{"compound": "diamond-cubic Ge", "space_group": "Fd-3m", "system": "Pb on Ge's site, neutral, 1e20 defects/cm³", "method": "HSE06 (partly with r2SCAN force constants) + T-matrix and Boltzmann transport", "remark": "the same calculation in r2SCAN missed its lab check", "κ_L at 200 K [W/m·K]": 54.3, "κ_L at 400 K [W/m·K]": 30.8, "κ_L at 600 K [W/m·K]": 21.8}
{"compound": "ordered PbZr0.5Ti0.5O3", "space_group": "R3m, No. 160", "system": "F in an interstitial position, Δμ_i = 0 for all elements, relative to the elemental phases", "method": "DFT-HSE06", "remark": "a lower state may be missing; the guest may have taken a host atom's site; not checked against measurements", "energy of formation for net charge +1 with the electron chemical potential at the VBM [eV]": -2.08}
{"compound": "m-ZrO2(-111) hydroxylated with 4.5 bridging OH nm⁻²", "system": "tetrakis(dimethylamido)hafnium adsorbed on a full inhibitor layer of trimethoxy(propyl)silane (bound by Si(nPr)(OMe)3 + H* → SiC5H13O2* + CH4O; 2.3 per nm²), less one molecule per cell,, surface cell area 1.33 nm²", "method": "optB88-vdW//r2SCAN+rVV10", "remark": "not checked against measurements", "adsorption energy of the intact molecule, negative when bound [eV]": -2.18}
{"compound": "Cu (111), bare", "system": "inhibitor layer of trimethoxy(phenyl)silane (bound by SiPh(OMe)3 → SiC9H13O3* + ½ H2), surface cell area 1.48 nm²", "method": "r2SCAN+rVV10", "remark": "this method missed its lab check on layers' densities and losses; the full layer is unfavourable at 200 °C and 100 Pa; this layer may not form", "mean reaction energy of the molecules added between 1.3 and 2 per nm² [eV]": -0.08, "mean reaction energy of the molecules added between 2 and 2.7 per nm² [eV]": 0.48}
{"compound": "gas-phase dissociation toluene → C7H7 (SMILES Cc1[c]cccc1) + H", "method": "r2SCAN-D4//ωB97X-D3(BJ)", "remark": "not checked against measurements", "bond dissociation energy D_0 [eV]": 4.55}
{"compound": "low-density amorphous InGaZnO4 (5.24 g/cm³)", "system": "Zn atom (bonded to 4 O; 3.74 Å from the defect) at interstitial H (charge -1; as H on metal; nearest metals Ga at 1.5 Å, Ga at 2.8 Å, Zn at 3.0 Å, Ga at 3.1 Å and Zn at 3.7 Å)", "method": "LAK on r2SCAN geometries", "remark": "such values missed their lab check; a learned potential made the glass; usually not the lowest form at this charge", "⁶⁷Zn quadrupolar coupling constant C_Q [MHz]": -31.7}
{"compound": "ZrO2, antipolar o-phase (Pbca), Ge on 6.25% of cation sites, 3.12% of O sites vacant and uncompensated", "system": "zero stress, one Zr30Ge2O62 special quasirandom structure (SQS)", "method": "DFT-PBEsol", "remark": "not checked against measurements", "calculated band gap (counting any defect levels) [eV]": 2.51}
{"compound": "an isolated pair of neutral He and Ar atoms", "system": "lowest electronic state found, classical scattering by the repulsive part of the potential, by centre-of-mass energy", "method": "scalar-relativistic LDA", "remark": "the same calculation in r2SCAN missed its lab check on noble gases' repulsion below 80 eV", "cross section for momentum transfer at an energy of 100 eV [Å²]": 1.26, "cross section for momentum transfer at an energy of 300 eV [Å²]": 0.562, "cross section for momentum transfer at an energy of 1000 eV [Å²]": 0.190, "cross section for momentum transfer at an energy of 3000 eV [Å²]": 0.0552}
{"compound": "MoP", "space_group": "P-6m2, No. 187", "system": "isolated [2-1-10] wire in vacuum, 1.21 nm in diameter,, modeled as a periodic Mo13P13 cell of 26 atoms", "method": "DFT-r2SCAN", "remark": "magnetic here, unlike the bulk, perhaps spuriously; functionals differ widely on its moments", "largest local magnetic moment on any atom [Bohr magnetons]": 0.83, "algebraically smallest magnetic moment on any atom (largest moment defined as positive) [Bohr magnetons]": -0.79, "net magnetic moment per 26-atom cell (sum of atomic moments) [Bohr magnetons]": 3.11}
{"compound": "adlayer of Cp on Sc/Si-terminated ScSi(010) (axes c < a < b)", "system": "supercell area of 1.6 nm²", "method": "RPBE//rev-vdW-DF2", "remark": "not checked against measurements; at best metastable in rev-vdW-DF2; a forced packing, past saturation; lies above a mixture of thinner and denser layers in rev-vdW-DF2", "average formation energy per adsorbate at a coverage of 6.3 nm⁻², relative to gas-phase CH4 and H2 [eV]": 7.77}
{"compound": "aqueous cleavage of the Si-O bond of Si(CH3)-O at a corner of the cage Si4O6, whose other corners bear H (a cluster model of a low-k organosilicate) by H3PO4", "system": "with 3 extra explicit water molecules and 1 M etchant, via an associative route", "method": "ωB97M-V/C-PCM//B3LYP-D4", "remark": "this method missed its lab check", "Gibbs free energy barrier at 25 °C (largest rise from the reactants or any preceding minimum) [kJ mol⁻¹]": 78.0, "log10 of the Eyring rate constant per bond (s⁻¹) at 25 °C and 1 M etchant": -0.9}
{"compound": "atomic F adsorbed on Al-terminated RuAl(100) precovered with 7.4 C per nm²", "system": "1.07 nm² cell", "method": "optB88-vdW//rev-vdW-DF2", "remark": "the same calculation in rev-vdW-DF2 missed its lab check on clean surfaces; the surface itself rearranges; the layer rearranges into a lower form than its reference; the layer has a lower arrangement that the search missed; the search may have missed a lower arrangement of the layer", "adsorption energy ΔE_ads (exothermic negative) [eV]": -5.88, "change in adsorption energy relative to the clean surface (positive = weaker binding) [eV]": 0.08}
{"compound": "B2 OsAl", "system": "after r2SCAN structural relaxation", "method": "r2SCAN + SOC", "ρ₀λ figure of merit in the constant-mean-free-path approximation [×10⁻¹⁶ Ω m²]": 6.09}
{"compound": "V–Ge pair (neutral atoms, isolated)", "system": "head-on impact, CM-frame energies, lowest electronic state obtained", "method": "scalar-relativistic ωB97M-V", "remark": "not checked against measurements", "r_min(E = 1 eV) [Å]": 1.816, "r_min(E = 3 eV) [Å]": 1.696, "r_min(E = 10 eV) [Å]": 1.496, "r_min(E = 30 eV) [Å]": 1.265, "r_min(E = 100 eV) [Å]": 1.002, "r_min(E = 300 eV) [Å]": 0.760}
{"compound": "diamond cubic Si", "space_group": "Fd-3m", "system": "Ge on Si's site next to interstitial Cr, charge +1, spin 5/2, about C2v symmetry, nucleus: Si with 4 Si at 2.35 to 2.42 Å and 1 Cr at 2.74 Å, 2.74 Å from the atom with the most spin", "method": "DFT-HSE06", "spin density integrated over the atom's Voronoi cell [electrons]": 0.054, "N_s↑ − N_s↓ in the atom's PAW sphere [electrons]": -0.001, "p-orbital spin population in the atom's PAW sphere [electrons]": 0.007, "d-orbital spin population in the atom's PAW sphere [electrons]": 0.004}
{"compound": "amorphous SiO2 surface model (OH coverage = 4.1 nm⁻²)", "system": "band of the C-H stretch of CH2 bonded to C and N (the higher in wavenumber of 2 such; one mode per cell) at the reacting site after the step O-H* + Hf(NEtMe)4 → O-Hf(NEtMe)3* + HNEtMe, 1.5 nm² surface cell", "method": "r2SCAN+rVV10", "remark": "not checked against measurements; one small patch, and a learned potential made the glass; the product may have lower forms", "IR intensity per cell with the field normal to the surface [km/mol]": 8.0}
{"compound": "Cr_W point defect in suspended monolayer 2H-WS2", "method": "dielectric-dependent range-separated hybrid r2SCAN", "remark": "a charge is only barely stable; such values missed their lab check", "(+1/0) defect level above the top of the valence band [eV]": 0.09, "(+1/0) defect level below the bottom of the conduction band [eV]": 2.84, "defect level ε(+1/0) with respect to the vacuum level [eV]": -6.34}
{"compound": "a bilayer of MoSSe (Se-Mo-S from the bottom) on MoSe2 in AbA CbC stacking", "system": "sites lettered from the bottom, anions in capitals, strained to a common lattice", "method": "RPA@PBEsol on r2SCAN+rVV10 geometries", "remark": "not checked against measurements; sensitive to the layer spacing, which this method didn't relax", "total energy referenced to the AbA BaB-stacked structure [meV per unit cell]": 23.97}
{"compound": "single O atom inserted into amorphous TaC", "system": "averaged over supercells, no ZPE correction", "method": "RPBE on rescaled r2SCAN geometries", "remark": "not checked against measurements; the glass itself settled at a site, which makes this unsure; a most stable site has a host atom moved to another place, and a lower one may have been missed; for H in metallic glasses such barriers are mostly above the measured ones; a learned potential made the glass", "diffusion activation energy E_D [eV]": 3.16}
{"compound": "the gas-phase dissociation SnMe2(OMe)2 → SnMe2(OMe) + OCH3", "method": "B2GP-PLYP-D3(BJ)//ωB97X-D3(BJ)", "remark": "not checked against measurements", "bond dissociation energy D_0 [eV]": 3.48}
{"compound": "adsorbed SiH2OC(CH3)(CHC(CH3)(O)) on Ru(10-15)", "method": "rev-vdW-DF2", "remark": "some starts fell apart, so it may be short-lived", "smallest bond length between C of the adsorbate and Ru of the surface [Å]": 2.18, "smallest bond length between O of the adsorbate and Ru of the surface [Å]": 2.15, "smallest bond length between Si of the adsorbate and Ru of the surface [Å]": 2.38, "smallest bond length between H of the adsorbate and Ru of the surface [Å]": 1.69, "d_max(C-C) within the adsorbate [Å]": 1.51, "longest intra-adsorbate C-O bond length [Å]": 1.45}
{"compound": "gas-phase ion-pair formation e⁻ + NbCl4(SMe) → NbCl3(SMe)⁺ + Cl⁻ + e⁻", "method": "ωB97M-V//ωB97X-D3(BJ)", "remark": "not checked against measurements", "minimum energy thermochemically required for the reaction at 0 K [eV]": 6.82}
{"compound": "tetragonal HfO2 in P42/nmc with Gd at 12.5% and Ce at 6.25% of the cation sites and O vacancies at 3.12% of the O sites for charge neutrality", "system": "zero stress, one Hf26Gd4Ce2O62 special quasirandom structure (SQS)", "method": "r2SCAN+rVV10", "remark": "the tetragonal cell is distorted, and is tetragonal only on average", "volume per cation [Å^3]": 34.20}
{"compound": "wz-GaN with a cation-site Sc concentration of 16.7%", "system": "(0001) layer biaxially strained by +2%, one quasi-random Ga40Sc8N48 structure, one polar domain", "method": "DFT-r2SCAN", "remark": "not checked against measurements", "piezoelectric tensor element e33 [C/m2]": 1.59, "piezoelectric tensor element e31 [C/m2]": -0.31, "piezoelectric tensor element e15 [C/m2]": -0.15, "clamped-film piezoelectric coefficient e31,f [C/m2]": -0.92}
{"compound": "Nb(110) with 7.3×10¹⁴ F/cm² on its terrace", "system": "etch step *NbO + *F → NbOF(g) (the Nb is an adatom, and takes F from the terrace), 1.23 nm² supercell", "method": "RPBE//r2SCAN+rVV10", "remark": "not checked against measurements; its electronic state is in doubt; the open-shell product is less sure", "reaction energy to the separated products [eV]": 3.24}
{"compound": "individual Cu adatom on the TiN(111) slab whose next-layer N sites are saturated with adsorbed NH", "method": "r2SCAN+rVV10", "remark": "this method missed its lab check on metal adatoms; an idealized termination", "E_ad, free-atom reference (negative for exothermic adsorption) [eV]": -2.079}
{"compound": "monoclinic (P21/c) HfO2 with Y on 6.25% of the cation sites, compensating vacancies on 1.56% of the O sites and uncompensated vacancies on 1.56% of the O sites", "system": "stress-free, one quasi-random Hf30Y2O62 cell", "method": "DFT (LDA)", "remark": "not checked against measurements", "energy referenced to the polar Pca21 structure [meV per formula unit]": -33.4}
{"compound": "gaseous Zr(vinyl)Cl3⁻", "system": "doublet, anion of: trichloro(vinyl)zirconium", "method": "ωB97X-D3(BJ)", "Zr partial atomic charge (Hirshfeld) [e]": 0.41, "net charge on the vinyl ligand from Hirshfeld population analysis [e]": -0.40, "least positive Hirshfeld partial charge among the chlorine atoms [e]": -0.34, "highest net charge on an individual chlorine atom from Hirshfeld population analysis [e]": -0.32, "Hirshfeld N_α − N_β for the Zr atom": 0.76, "vinyl ligand spin population (Hirshfeld analysis)": 0.13}
{"compound": "4H-SiC", "system": "Mo in an interstitial position", "method": "DFT-HSE06", "shortest Mo–C bond length, q = +3 [Å]": 2.11, "shortest Mo–C bond length, q = +2 [Å]": 2.13, "shortest Mo–Si bond length, q = +1 [Å]": 2.18, "shortest Mo–Si bond length, q = 0 [Å]": 2.19}
{"compound": "CrB-type HfAl", "system": "axes a < c < b", "method": "RPBE", "unit-cell edge length a [Å]": 3.279, "lattice constant b [Å]": 10.958, "unit-cell parameter c [Å]": 4.329, "expt.": "a = 3.253, b = 10.831, c = 4.282 Å (quoted from Edshammar, on the paper's own axes)"}
{"compound": "L21 Cu2ZrIn", "system": "after r2SCAN structural relaxation", "method": "DFT-r2SCAN", "ρ₀λ figure of merit in the constant-mean-free-path approximation [×10⁻¹⁶ Ω m²]": 13.1}
{"compound": "bare (0001)-oriented cobalt surface", "system": "C atom (in C2H5; bonded to 3 H and C, and to Co of the surface) of reacted EtI (split into C2H5 (on Co) and I (on Co)), coverage = 1.19/nm2", "method": "r2SCAN+rVV10", "remark": "other products may be lower", "shortest C–H bond [Å]": 1.09, "max. C-H bond distance [Å]": 1.14, "length of the C–C bond [Å]": 1.53, "C(adsorbate)-Co(surface) bond distance [Å]": 2.35, "Δz above the uppermost heavy atom of the adsorbate-free surface [Å]": 2.5}